Computed values

PBEsol gives a two-dimensional crystal of ordered Hf0.5Zr0.5O2 (remark: without LO-TO splitting) a highest Γ-point phonon frequency of 641 cm-1.

MACE-MPA-0+D3(BJ) (machine-learned potential) predicts that MgZnTe2 (R3m) has a formation energy from the elements of -0.58 eV/atom.

PBE predicts that InGaP2 (P3m1) (+4.5% biaxial strain in the (0001) plane) has an out-of-plane strain normal to (0001) of -1.771 %.

PET-OMat-S (machine-learned potential) gives orthorhombic Al3Co2NbTi2 (Pmm2) (-2.4% uniaxial strain along [100]) a ΔE vs. the undeformed cell of 2.445 meV/atom and a longitudinal stress in uniaxial tension (+) or compression (−) of -2.003 GPa.

LDA predicts that MgSnS2 (P4mm) has a computed bandgap energy of 0.35 eV.

PET-OMAD-S+D3(BJ) (machine-learned potential) gives tetragonal N2Sr2Zn (I4/mmm) (+1% biaxial strain in the (100) plane) a ΔE vs. the undeformed cell of 1.715 meV/atom and an average in-plane stress (σ_xx + σ_yy)/2 (tensile > 0) of 1.510 GPa.

PBE+D3(BJ) gives hexagonal Mo3NbS8 (P-6m2) a formation energy from the elements of -1.05 eV/atom.

SCAN predicts that monoclinic Ge4Si4TaTi3 (C2) has a DOS within ~0.4 eV of E_F of 0.292 states/eV per atom.

r2SCAN predicts that monoclinic Ag2CO3 (C2/m) (at 5 GPa) has a lattice constant a of 9.105 Å, a length of lattice vector b of 5.200 Å, a lattice parameter c of 6.462 Å, a mass density of 6.494 g/cm³, an average distance from each atom to its closest neighbor of 1.674 Å and a shortest O–neighbor distance in the first coordination shell of 1.290 Å. Experiment gives Ag2CO3 (P21/m) at ambient pressure a density of 6.077 g/cm³ (298 K).

WC predicts that Co3Pd (C2/m) (+1.5% biaxial strain in the (001) plane) has a computed bandgap energy of 0.00 eV.

PBE gives RuNiGe2 (P21/m) (+2.4% biaxial strain in the (001) plane, other dimensions held) a DOS within ~0.2 eV of E_F of 0.433 states/eV per atom.

optB88-vdW predicts that tetragonal K2NbO6Ta (P4/mmm) has a computed lowest direct bandgap of 1.849 eV.

rev-vdW-DF2 predicts that rhombohedral C5Ti8 (R-3m) (remark: doubtful: the average over energy may be far from the value at the Fermi level itself, and can even change the other way) has a DOS within ~0.4 eV of E_F of 0.515 states/eV per atom.

PBEsol predicts that orthorhombic Ba5P4 (Pnma) (+0.8% uniaxial strain along [001]) has a hole effective mass (harmonic mean over directions) of 0.665 mₑ, a ΔE vs. the undeformed cell of 0.374 meV/atom and a longitudinal stress in uniaxial tension (+) or compression (−) of 0.474 GPa.

PBE gives orthorhombic Fe3Ge2Mo3 (Pmmm) (-4.5% uniaxial strain along [100]) a net magnetization of 0.69 μB/atom.

PBEsol gives monoclinic Co2NiPtSi4 (Pm) (+2% biaxial strain in the (010) plane) a DOS within ~0.2 eV of E_F of 0.336 states/eV per atom, a ΔE vs. the undeformed cell of 4.207 meV/atom and an average in-plane stress (σ_xx + σ_yy)/2 (tensile > 0) of 2.580 GPa.

PET-OMat-S (machine-learned potential) gives tetragonal ordered Sn0.2Ge0.8Te (I4/mmm) (at 2 GPa) a V/N of 27.1 Å3/atom.

PET-OMat-S (machine-learned potential) predicts that tetragonal CdCu2O3 (I-4m2) has a V/N of 12.7 Å3/atom.

PBE predicts that trigonal AgAuInPd3 (P3m1) has a DOS within ~0.2 eV of E_F of 0.370 states/eV per atom.

PET-OMat-S (machine-learned potential) gives fluorite-type PtSn2 (Fm-3m) a V/N of 23.4 Å3/atom. In experiments on it, the volume is 22.19 Å³/atom (diffraction).

Tersoff (force field) predicts that trigonal ordered Si0.5Ge0.5 (P3m1) (+2% biaxial strain in the (10-10) plane) has a V/N of 21.9 Å3/atom.

HSE06@PBE gives rhombohedral ordered Sn0.5Ge0.5Te (R-3m) (+1% uniaxial strain along [11-20]) a computed bandgap energy of 0.35 eV.

WC predicts that orthorhombic PtSi2Zr (Pmc21) has a DOS within ~0.2 eV of E_F of 0.496 states/eV per atom.

PBEsol predicts that orthorhombic AsBrV (Cmmm) has a mass density of 5.498 g/cm³, an average distance from each atom to its closest neighbor of 2.441 Å, a lattice constant a of 8.578 Å, a length of lattice vector b of 8.954 Å, a lattice parameter c of 3.236 Å and a mean Br-site bond distance (CN = 3) of 2.517 Å.